Relaxed structures from a DFT study of Cr on Zn's site in ZnTe (F-43m)

They can include metastable forms and reference structures, such as a clean host or a free molecule. Learned potentials proposed many of the starting structures, and made any amorphous part.

A periodic cell (CrTe27Zn26, net moment 4 μB), relaxed in DD-RSH-CAM:
54
Lattice="9.1221 0 -9.1221 0 9.1221 -9.1221 9.1221 9.1221 0" pbc="T T T"
Te 10.682 10.699 -16.673
Te 13.684 13.689 -16.713
Te 16.717 16.647 -16.702
Zn 6.1 9.121 -15.215
Zn 12.167 9.134 -15.194
Te 10.649 7.599 -13.682
Te 7.606 10.638 -13.689
Te 13.681 10.645 -13.685
Te 10.655 13.688 -13.682
Te 16.71 13.69 -13.685
Te 13.683 16.744 -13.683
Zn 9.125 3.077 -12.179
Zn 6.077 6.103 -12.165
Zn 12.17 6.09 -12.159
Zn 9.124 9.124 -12.164
Zn 15.197 9.135 -12.172
Zn 6.072 12.148 -12.165
Zn 12.163 12.164 -12.16
Te 16.678 10.705 -10.698
Te 13.68 13.691 -10.652
Te 10.652 16.647 -10.661
Te 10.644 4.566 -10.642
Te 7.6 7.606 -10.641
Te 13.693 7.602 -10.644
Te 4.546 10.635 -10.633
Te 10.642 10.636 -10.642
Te 7.593 13.661 -10.65
Zn 6.071 3.072 -9.123
Zn 12.172 3.069 -9.115
Zn 3.054 6.064 -9.104
Zn 9.123 6.092 -9.121
Zn 6.077 9.125 -9.118
Zn 12.168 9.124 -9.124
Zn 9.123 12.163 -9.12
Cr 9.116 18.23 -9.127
Te 7.601 4.566 -7.6
Te 4.553 7.602 -7.597
Te 10.643 7.605 -7.602
Te 7.601 10.636 -7.601
Te 13.699 10.632 -7.609
Te 10.652 13.659 -7.592
Zn 3.054 3.024 -6.073
Zn 9.122 3.073 -6.064
Zn 0.023 6.057 -6.058
Zn 6.078 6.09 -6.08
Zn 12.169 6.102 -6.076
Zn 9.121 9.125 -6.077
Zn 6.081 12.165 -6.082
Te 4.561 4.556 -4.56
Te 7.596 7.599 -4.559
Te 10.638 10.636 -4.552
Zn 9.104 6.058 -3.06
Zn 3.026 0 -3.025
Zn 6.071 6.064 -0.011

A periodic cell (CrTe27Zn26, charge -1, net moment 5 μB), relaxed in DD-RSH-CAM:
54
Lattice="9.1221 0 -9.1221 0 9.1221 -9.1221 9.1221 9.1221 0" pbc="T T T"
Zn 12.153 12.163 -18.214
Zn 15.208 15.209 -18.216
Te 10.663 10.665 -16.7
Te 13.68 13.677 -16.724
Te 16.686 16.682 -16.683
Zn 12.155 9.159 -15.209
Zn 9.15 12.163 -15.211
Zn 15.195 12.175 -15.192
Zn 12.166 15.201 -15.199
Zn 18.222 15.211 -15.202
Zn 15.208 18.225 -15.202
Te 10.642 7.599 -13.687
Te 7.601 10.64 -13.686
Te 13.682 10.637 -13.683
Te 10.641 13.677 -13.686
Te 16.723 13.678 -13.681
Te 13.682 16.718 -13.683
Zn 12.16 6.097 -12.155
Zn 9.125 9.13 -12.169
Zn 15.212 9.16 -12.154
Zn 6.087 12.165 -12.156
Zn 12.172 12.174 -12.171
Zn 18.22 12.167 -12.152
Zn 9.146 15.209 -12.16
Zn 15.202 15.203 -12.164
Zn 12.161 18.224 -12.16
Te 16.696 10.675 -10.669
Te 10.682 16.679 -10.682
Te 10.643 4.557 -10.642
Te 7.6 7.598 -10.643
Te 13.691 7.598 -10.642
Te 4.555 10.641 -10.643
Te 10.645 10.642 -10.643
Te 7.601 13.685 -10.641
Te 13.685 13.678 -10.643
Zn 9.123 6.081 -9.12
Zn 6.072 9.129 -9.118
Zn 12.175 9.128 -9.122
Zn 9.123 12.175 -9.12
Zn 15.213 12.168 -9.145
Zn 12.162 15.209 -9.144
Cr 9.121 18.223 -9.129
Te 7.601 4.557 -7.599
Te 4.554 7.598 -7.601
Te 10.644 7.599 -7.6
Te 7.599 10.643 -7.599
Te 13.688 10.641 -7.599
Te 10.641 13.685 -7.601
Zn 3.038 3.044 -6.083
Zn 6.087 6.096 -6.084
Zn 9.121 9.129 -6.071
Te 4.561 4.56 -4.56
Te 7.601 7.598 -4.555
Te 10.642 10.641 -4.557

A periodic cell (CrTe27Zn26, charge +4), relaxed in DD-RSH-CAM with forces of up to 0.14 eV/Å left:
54
Lattice="9.1221 0 -9.1221 0 9.1221 -9.1221 9.1221 9.1221 0" pbc="T T T"
Te 10.546 10.564 -16.829
Te 16.764 16.781 -16.757
Te 13.685 13.662 -16.718
Zn 12.166 9.127 -15.195
Te 10.638 7.605 -13.675
Te 7.603 10.63 -13.667
Te 13.685 10.64 -13.683
Te 10.646 13.66 -13.678
Te 16.719 13.665 -13.683
Te 13.678 16.693 -13.676
Zn 6.086 6.089 -12.156
Zn 12.164 6.099 -12.167
Zn 15.197 9.125 -12.164
Zn 9.11 9.142 -12.15
Zn 12.149 12.176 -12.146
Te 10.638 4.579 -10.637
Te 7.596 7.578 -10.643
Te 13.676 7.599 -10.642
Te 4.579 10.637 -10.64
Te 10.636 10.607 -10.636
Te 16.817 10.583 -10.556
Te 7.607 13.658 -10.639
Te 13.681 13.66 -10.643
Te 10.613 16.776 -10.596
Zn 6.057 3.072 -9.057
Zn 3.082 6.057 -9.057
Zn 9.119 6.118 -9.12
Zn 6.094 9.147 -9.133
Zn 12.151 9.14 -9.112
Zn 9.123 12.175 -9.124
Cr 9.115 18.164 -9.141
Te 7.607 4.573 -7.602
Te 4.573 7.609 -7.598
Te 10.644 7.574 -7.598
Te 7.608 10.612 -7.608
Te 13.667 10.624 -7.603
Te 10.635 13.657 -7.606
Zn 3.049 3.054 -6.079
Zn 9.07 3.07 -6.057
Zn 0.05 6.063 -6.051
Zn 6.078 6.098 -6.075
Zn 12.157 6.092 -6.081
Zn 9.132 9.145 -6.092
Zn 6.097 12.179 -6.092
Zn 6.037 0.055 -6.034
Te 4.558 4.561 -4.563
Te 7.603 7.603 -4.569
Te 10.641 10.631 -4.576
Zn 3.09 0.068 -3.085
Zn 0.061 3.079 -3.066
Zn 6.076 3.061 -3.051
Zn 9.073 6.067 -3.068
Zn 3.061 3.076 -0.053
Zn 6.056 6.069 -0.043

A periodic cell (CrTe27Zn26, charge -2, net moment 2 μB), relaxed in DD-RSH-CAM:
54
Lattice="9.1221 0 -9.1221 0 9.1221 -9.1221 9.1221 9.1221 0" pbc="T T T"
Te 16.82 16.631 -16.795
Te 13.698 13.72 -16.703
Te 10.727 10.752 -16.638
Zn 15.279 18.126 -15.279
Zn 15.195 12.165 -15.199
Zn 12.186 15.244 -15.181
Te 10.641 7.597 -13.681
Te 7.603 10.621 -13.728
Te 13.682 10.632 -13.682
Te 10.663 13.726 -13.666
Te 16.701 13.717 -13.684
Te 13.673 16.805 -13.672
Zn 12.178 6.098 -12.153
Zn 9.122 9.141 -12.175
Zn 6.058 12.104 -12.194
Zn 12.165 12.17 -12.172
Zn 9.092 15.164 -12.153
Zn 15.173 15.245 -12.181
Zn 12.062 18.141 -12.08
Te 4.519 10.625 -10.651
Te 16.676 10.721 -10.733
Te 7.581 13.616 -10.664
Te 13.666 13.723 -10.654
Te 10.648 4.575 -10.636
Te 7.6 7.622 -10.644
Te 13.713 7.603 -10.626
Te 10.656 10.645 -10.64
Te 10.506 16.673 -10.548
Zn 15.177 12.184 -9.151
Cr 9.109 0.118 -9.077
Zn 9.123 6.1 -9.119
Zn 6.055 9.134 -9.125
Zn 12.191 9.139 -9.112
Zn 9.121 12.154 -9.113
Zn 6.105 15.164 -9.141
Zn 12.105 15.181 -9.122
Te 7.607 4.56 -7.617
Te 4.539 7.593 -7.619
Te 10.651 7.622 -7.595
Te 7.593 10.634 -7.59
Te 13.745 10.629 -7.597
Te 10.666 13.629 -7.572
Zn 6.072 6.08 -6.104
Zn 3.043 9.107 -6.078
Zn 9.127 9.133 -6.058
Zn 12.2 12.106 -6.064
Zn 9.15 15.158 -6.08
Zn 9.119 3.089 -6.046
Te 4.568 4.564 -4.557
Te 7.603 7.582 -4.566
Te 10.653 10.637 -4.526
Zn 0.012 3.085 -3.079
Zn 6.081 9.104 -3.063
Zn 3.081 3.084 -0.003

A periodic cell (CrTe27Zn26, charge +4, net moment 2 μB), relaxed in DD-RSH-CAM:
54
Lattice="9.1221 0 -9.1221 0 9.1221 -9.1221 9.1221 9.1221 0" pbc="T T T"
Te 10.597 10.633 -16.781
Te 13.679 13.65 -16.723
Te 16.659 16.633 -16.649
Zn 12.145 9.162 -15.22
Te 10.641 7.617 -13.686
Te 7.602 10.641 -13.674
Te 13.679 10.63 -13.692
Te 10.643 13.648 -13.694
Te 16.72 13.657 -13.679
Te 13.683 16.69 -13.683
Zn 12.169 6.122 -12.167
Zn 9.107 9.146 -12.153
Zn 15.205 9.162 -12.158
Zn 12.147 12.167 -12.157
Zn 6.098 6.08 -12.149
Te 10.726 16.639 -10.688
Te 10.65 4.587 -10.645
Te 7.598 7.585 -10.644
Te 13.693 7.608 -10.644
Te 4.575 10.644 -10.642
Te 10.638 10.613 -10.639
Te 16.723 10.699 -10.634
Te 7.608 13.667 -10.646
Te 13.685 13.657 -10.649
Zn 9.118 6.113 -9.119
Zn 6.089 9.148 -9.132
Zn 12.152 9.143 -9.111
Zn 9.119 12.181 -9.123
Cr 9.09 18.161 -9.149
Zn 6.062 3.086 -9.047
Zn 3.099 6.043 -9.044
Te 7.601 4.587 -7.586
Te 4.568 7.615 -7.594
Te 10.649 7.577 -7.599
Te 7.612 10.614 -7.61
Te 13.67 10.632 -7.601
Te 10.64 13.66 -7.601
Zn 3.048 3.055 -6.069
Zn 9.089 3.057 -6.081
Zn 6.08 6.123 -6.062
Zn 12.15 6.077 -6.089
Zn 9.13 9.142 -6.085
Zn 6.09 12.167 -6.09
Zn 6.048 0.067 -6.04
Zn 0.061 6.045 -6.03
Te 4.557 4.571 -4.563
Te 10.642 10.63 -4.568
Te 7.612 7.61 -4.544
Zn 3.085 0.066 -3.07
Zn 0.062 3.079 -3.056
Zn 9.094 6.056 -3.076
Zn 6.075 3.071 -3.047
Zn 3.045 3.067 -0.041
Zn 6.039 6.05 -0.048

A periodic cell (CrTe27Zn26, charge +2, net moment 4 μB), relaxed in DD-RSH-CAM:
54
Lattice="9.1221 0 -9.1221 0 9.1221 -9.1221 9.1221 9.1221 0" pbc="T T T"
Zn 12.171 12.164 -18.234
Te 13.685 13.677 -16.726
Te 16.669 16.723 -16.673
Te 10.72 10.608 -16.643
Zn 9.127 6.105 -15.19
Zn 9.132 12.164 -15.192
Te 10.644 7.584 -13.662
Te 7.606 10.641 -13.665
Te 13.685 10.661 -13.681
Te 10.641 13.677 -13.68
Te 16.729 13.676 -13.681
Te 13.684 16.702 -13.682
Zn 6.092 6.087 -12.151
Zn 9.124 9.133 -12.152
Zn 12.147 6.062 -12.148
Zn 12.156 12.182 -12.15
Te 16.65 10.595 -10.716
Te 10.694 16.721 -10.697
Te 10.628 4.516 -10.628
Te 7.606 7.589 -10.637
Te 13.66 7.581 -10.646
Te 4.577 10.642 -10.637
Te 10.638 10.638 -10.637
Te 7.61 13.7 -10.635
Te 13.684 13.675 -10.634
Cr 9.124 0.043 -9.121
Zn 3.052 6.104 -9.114
Zn 9.122 6.084 -9.121
Zn 15.191 6.103 -9.128
Zn 6.091 9.133 -9.119
Zn 12.154 9.132 -9.123
Zn 9.122 12.186 -9.122
Zn 15.2 12.159 -9.127
Te 7.616 4.516 -7.614
Te 4.581 7.584 -7.598
Te 10.638 7.588 -7.606
Te 7.605 10.638 -7.606
Te 13.665 10.64 -7.605
Te 10.632 13.7 -7.61
Zn 3.031 3.074 -6.09
Zn 6.094 6.062 -6.096
Zn 12.155 6.089 -6.09
Zn 9.12 9.133 -6.09
Zn 6.093 12.182 -6.089
Zn 6.047 0.066 -6.044
Zn 3.098 9.092 -6.022
Te 4.559 4.549 -4.561
Te 7.598 7.582 -4.583
Te 10.638 10.64 -4.578
Zn 3.078 0.066 -3.075
Zn 9.117 6.102 -3.055
Zn 6.024 9.087 -3.097
Zn 6.09 3.074 -3.031
Zn 9.116 12.16 -3.045

A periodic cell (CrTe27Zn26, charge -2, net moment 4 μB), relaxed in DD-RSH-CAM with forces of up to 0.14 eV/Å left:
54
Lattice="9.1221 0 -9.1221 0 9.1221 -9.1221 9.1221 9.1221 0" pbc="T T T"
Cr 9.131 9.131 -18.23
Zn 12.163 12.175 -18.219
Zn 15.21 15.211 -18.226
Te 10.693 10.696 -16.67
Te 13.685 13.692 -16.718
Te 16.681 16.677 -16.672
Zn 12.164 9.145 -15.198
Zn 9.143 12.175 -15.201
Zn 15.195 12.158 -15.199
Zn 18.225 15.198 -15.206
Zn 15.207 18.228 -15.206
Te 10.654 7.594 -13.692
Te 7.604 10.642 -13.685
Te 13.686 10.645 -13.677
Te 10.645 13.693 -13.679
Te 16.723 13.685 -13.685
Te 13.684 16.728 -13.679
Zn 9.128 9.11 -12.175
Zn 15.209 9.152 -12.158
Zn 6.082 12.156 -12.159
Zn 12.165 12.158 -12.171
Zn 18.219 12.169 -12.16
Zn 9.136 15.213 -12.156
Zn 15.202 15.2 -12.164
Zn 12.155 18.228 -12.159
Te 16.688 10.69 -10.68
Te 10.688 16.68 -10.684
Te 10.651 4.56 -10.645
Te 7.602 7.61 -10.64
Te 13.696 7.594 -10.648
Te 4.554 10.643 -10.639
Te 10.648 10.64 -10.647
Te 7.599 13.681 -10.643
Te 13.678 13.687 -10.643
Zn 15.206 12.17 -9.15
Zn 9.119 6.076 -9.127
Zn 6.065 9.112 -9.116
Zn 12.176 9.122 -9.133
Zn 9.117 12.148 -9.127
Zn 12.156 15.2 -9.142
Te 7.599 4.56 -7.595
Te 4.546 7.596 -7.591
Te 10.643 7.609 -7.605
Te 7.596 10.642 -7.598
Te 13.691 10.644 -7.599
Te 10.641 13.678 -7.603
Zn 6.079 6.087 -6.083
Zn 12.162 6.094 -6.082
Zn 9.112 9.123 -6.074
Zn 12.159 12.159 -6.088
Te 4.566 4.553 -4.558
Te 7.596 7.596 -4.553
Te 10.645 10.644 -4.556
Zn 3.043 6.085 -3.042
